DFT (r2SCAN) predicts that orthorhombic CaLa2Ru [Pnma, #62] has a density of 5.46 g/cm³, a cohesive energy of 4.26 eV/atom and a states at Fermi level of 0.85 per eV per atom.
r2SCAN+U gives hexagonal MnO [P63/mmc, #194] a largest atomic moment of 4.09 μB, a magnetisation of 0.00 T and a lead of parallel spins over the best other order of -89.6 meV per magnetic atom. As measured, MnO (Fm-3m) has an ordered moment of 4.58 μB (for Mn).
DFT (r2SCAN) gives hexagonal Ta4Si3 [P6/mmm, #191] a calculated band gap of 0.00 eV.
r2SCAN+U gives monoclinic AgVF7 [P21, #4] a largest atomic moment of 0.57 μB and a magnetisation of 0.09 T.
DFT (r2SCAN) gives orthorhombic Li8Fe3N6 [Ibam, #72] a volume of 9.5 Å³/atom.
DFT (r2SCAN) gives orthorhombic CaCN2 [Pnnm, #58] a volume of 13.8 Å³/atom. In experiments on CaCN2 (R-3m), the volume is 14.54 Å³/atom (diffraction).
GW (G0W0@r2SCAN) gives trigonal LiSrAgTe2 [P3m1, #156] (start: r²SCAN) a calculated band gap of 2.59 eV.
DFT (r2SCAN) gives Rb2Ba2GaBi3 [Pm] a density of 5.40 g/cm³, an energy above competing phases of 62 meV/atom, a cohesive energy of 2.61 eV/atom and a states at Fermi level of 0.04 per eV per atom.
hybrid DFT (HSE06) predicts that Mn2SeS [Pmc21] has a calculated band gap of 3.53 eV.
hybrid DFT (HSE06) gives monoclinic CsCrCl3 [C2/c, #15] a calculated least direct gap of 3.29 eV.
DFT (r2SCAN) gives tetragonal Li2Ni4In2C [P4/mmm, #123] a density of 6.85 g/cm³, an energy above competing phases of 61 meV/atom, a cohesive energy of 3.91 eV/atom and a states at Fermi level of 0.44 per eV per atom.
r2SCAN+U predicts that Fe3O4 [Cm] has a density of 5.13 g/cm³. As measured, Fe3O4 (magnetite, Fd-3m) has a density of 5.2 g/cm³ (synthetic).
DFT (r2SCAN) predicts that rhombohedral Ni4As3Se5 [R3, #146] has a net moment of 0.06 μB/atom.
r2SCAN+U predicts that Rb2NaCeI6 [Fm-3m] has an energy of formation of -1.65 eV/atom.
DFT (r2SCAN) gives tetragonal Sm2Au9In3 [P-4m2, #115] (remark: 4f moments left out) a net moment of 0.00 μB/atom.
DFT (r2SCAN) predicts that trigonal Cs13Fe2O5 [P321, #150] has a net moment of 0.00 μB/atom.
DFT (r2SCAN) predicts that antifluorite Na2O has a shear modulus of 34.8 GPa and a Young's modulus of 86 GPa.
DFT (r2SCAN) gives triclinic Cs2RbYF6 [P-1, #2] a net moment of 0.00 μB/atom.
DFT (r2SCAN) gives monoclinic LiCrMoCl7 [Pc, #7] a net moment of 0.30 μB/atom.
DFT (r2SCAN) predicts that SrSc2F8 [C2/m] has a volume of 11.5 Å³/atom.
hybrid DFT (HSE06) gives beta-Ga2O3 [C2/m] a calculated band gap of 4.24 eV. As measured, it has a band gap of 4.6 eV (β).
G0W0@r2SCAN predicts that cubic HgIn2S4 [Fd-3m, #227] (start: r²SCAN) has a least direct gap by G0W0 from r2SCAN of 1.77 eV and an excess of the least direct gap over the band gap by G0W0 from r2SCAN of 0.24 eV. Experiment gives it a smallest direct gap of 1.75 eV (optical reflection).
DFT (r2SCAN) gives hexagonal Ba2La3Sb3As [P63/mcm, #193] a volume of 34.6 Å³/atom.
DFT (r2SCAN) gives orthorhombic YCrS3 [Pnma, #62] an energy of formation of -1.71 eV/atom.
DFT (r2SCAN) predicts that UPdAs [P63/mmc] has a volume of 21.2 Å³/atom.
DFT (r2SCAN) gives tetragonal W2CoB2 [P4/mbm, #127] a volume of 10.2 Å³/atom. When W2CoB2 (Immm) is measured, the volume is 10.26 Å³/atom (diffraction).
r2SCAN+U predicts that MgMoO3(SeO3) [P213] has a bulk modulus of 44 GPa, a shear modulus of 21 GPa and a Young's modulus of 54 GPa.
DFT (r2SCAN) predicts that cubic Gd6Tl2BN [Fm-3m, #225] has a shear modulus of 53.9 GPa and a Young's modulus of 129 GPa.
r2SCAN+rVV10 predicts that monoclinic La2AuP2O [C2/m, #12] has an energy of formation of -1.97 eV/atom.
DFT (r2SCAN) gives monoclinic ordered Sr0.5Ca0.5Sb2 [Pm, #6] an energy of formation of -0.76 eV/atom.
DFT (r2SCAN) predicts that cubic SbSI [F-43m, #216] has a net moment of 0.00 μB/atom.
r2SCAN linear response, Monte Carlo gives tetragonal K2RhF4 [I4/mmm, #139] a Néel temperature by linear response of 50 K.